As measured, Cd0.5Zn0.5S0.5Se0.5 (wurtzite, P63mc) has a band gap of 2.45 eV (film, 300 K, optical transmission). Within PBE0, ordered Cd0.5Zn0.5S0.5Se0.5 (P3m1) (-2.25% biaxial strain in the (0001) plane) is found to have a theoretical direct band gap of 2.396 eV.

Within HSE06@PBE, ordered Mg0.75Zn0.25O (Pmm2) (+0.75% biaxial strain in the (010) plane) is found to have a theoretical direct band gap of 4.451 eV.

BrF3 (bromine trifluoride) (Cmc21) (+1% biaxial strain in the (001) plane) was studied in HSE06@PBE, where its theoretical direct band gap equals 4.024 eV.

SrHgPBr (Pmm2) (+2% uniaxial strain along [001], other dimensions held) was studied in GGA-PBE, where its theoretical direct band gap equals 1.038 eV.